First-principles data

We ran r²SCAN on Al3GaSb2As2 in Cmm2 and found that its volume is 26 A^3/atom.

We ran PET-OMat-S (machine-learned potential) on Ca3FeN3 in Cmcm and found that its volume is 15 A^3/atom.

When ordered Sn0.25Ge0.75 in R3m is calculated with PET-MAD-S 1.6 (machine-learned potential), the volume is 26 A^3/atom.

We ran GGA-PBEsol on SrPt2InSb in P21/m and found that its volume is 23 A^3/atom.

We ran r²SCAN on platinum triiodide (PtI3) in C2/c and found that its volume is 35 A^3/atom.

We ran GGA-PBEsol on Ca3Cu7ZnAg in R-3m and found that its volume is 16 A^3/atom.

When Ta11W in Cmmm is calculated with GGA-PBEsol, the volume is 17 A^3/atom.

When IrPt2Sn4 in R-3m is calculated with r²SCAN, the volume is 21 A^3/atom.

When ordered In0.6Ga0.4Sb in I-4m2 is calculated with r²SCAN, the volume is 33 A^3/atom.

We ran AM05 on CsInBiH in P3m1 and found that its volume is 34 A^3/atom.

We ran r²SCAN on Ta5WRu6 in Immm and found that its volume is 16 A^3/atom.

We ran r²SCAN on CoPt2Ni3 in P3m1 and found that its volume is 13 A^3/atom.

When Na2ZnSnS4 in I-42m is calculated with HSEsol, the volume is 24 A^3/atom.

When HfZrTaNbSn2 in C2 is calculated with r²SCAN, the volume is 21 A^3/atom.

When PtBiS in P213 is calculated with GGA-PBEsol, the volume is 21 A^3/atom.

When NiSn in P6/mmm is calculated with GGA-PBEsol, the volume is 17 A^3/atom. Experimentally, NiSn (P63/mmc) has a volume of 18.18 Å³/atom (diffraction).